Computed values

La<sub>2</sub>RhPd in Amm2, No. 38 by HSE06 → cell volume per atom 24.6 Å³ per atom
Ba3In2As3P in C2, at 4 GPa by PET-OMat-S (machine-learned potential) → cell volume per atom 29.9 Å³ per atom
LiCu<sub>6</sub>Ge in P-6m2, No. 187 by r2SCAN+rVV10 → cell volume per atom 11.8 Å³ per atom
TiRhAl<sub>2</sub> in P-6m2, No. 187 by PET-OMAD-S (machine-learned potential) → cell volume per atom 14.9 Å³ per atom
ordered Hf<sub>0.75</sub>Zr<sub>0.25</sub> in Pm-3m, No. 221 by HSE06 → cell volume per atom 23.1 Å³ per atom
Cs<sub>2</sub>SnHgBr<sub>6</sub> in R-3, No. 148, ε<sub>biax</sub> = +1.2% in the (0001) plane by vdW-DF → cell volume per atom 38.7 Å³ per atom
InSiP in R3m, No. 160 by PET-MAD-S 1.6 (machine-learned potential) → cell volume per atom 23.7 Å³ per atom
ThOF<sub>2</sub> in Pmmn, No. 59 by SevenNet-0+D3(BJ) (machine-learned potential) → cell volume per atom 12.6 Å³ per atom
TaMo5Ir2 in P-4m2 by r²SCAN → cell volume per atom 15.6 Å³ per atom
PtSiGe in Pmn2<sub>1</sub>, No. 31 by LDA → cell volume per atom 16.3 Å³ per atom
BiSb<sub>3</sub> in R-3m, No. 166 by r²SCAN → cell volume per atom 33.4 Å³ per atom
HfZr<sub>2</sub>TiO<sub>8</sub> in P-42m, No. 111 by PBEsol → cell volume per atom 10.7 Å³ per atom
Fe2P-type Pd<sub>2</sub>Ge by vdW-DF-cx → cell volume per atom 15.0 Å³ per atom
SnGeSi in C2/m, No. 12 by PET-OMAD-S (machine-learned potential) → cell volume per atom 25.2 Å³ per atom
Cs<sub>2</sub>Ag<sub>2</sub>HfSe<sub>3</sub>S in P1, No. 1 by r²SCAN → cell volume per atom 31.6 Å³ per atom
Hf<sub>2</sub>Ta<sub>2</sub>C<sub>3</sub>N in Pmmm, No. 47 by MS-PBEl → cell volume per atom 11.6 Å³ per atom
ordered Hf<sub>0.5</sub>Zr<sub>0.5</sub>H<sub>2</sub> in P4/mmm, No. 123 by PET-OMAD-S (machine-learned potential) → cell volume per atom 8.7 Å³ per atom
AgNaSn<sub>2</sub>Br<sub>6</sub> in R3, No. 146 by r²SCAN → cell volume per atom 33.6 Å³ per atom
Ba<sub>4</sub>Mg<sub>2</sub>BiAsSb<sub>2</sub> in Pm, No. 6 by HSE06 → cell volume per atom 37.1 Å³ per atom
CuNiGe<sub>3</sub>O<sub>8</sub> in Cm, No. 8, ε<sub>biax</sub> = -0.75% in the (100) plane by PET-OMat-S (machine-learned potential) → cell volume per atom 10.6 Å³ per atom
ordered MgS<sub>0.4</sub>Te<sub>0.6</sub> in I-4m2, No. 119 by PBEsol+D3(BJ) → cell volume per atom 27.3 Å³ per atom
HfZr<sub>2</sub>B<sub>2</sub> in C2/m, No. 12 by HSE06 → cell volume per atom 16.8 Å³ per atom
Ba<sub>2</sub>Zn<sub>2</sub>Al in C2/m, No. 12 by PET-OMat-S (machine-learned potential) → cell volume per atom 30.8 Å³ per atom
TaIr in Pnma, No. 62 by r2SCAN+SOC (remark: doubtful: it relaxed to a cell whose proportions differ from the given one's by over 8%) → cell volume per atom 16.6 Å³ per atom; vs measured: TaIr (Pmma): volume = 15.47 Å³/atom (diffraction)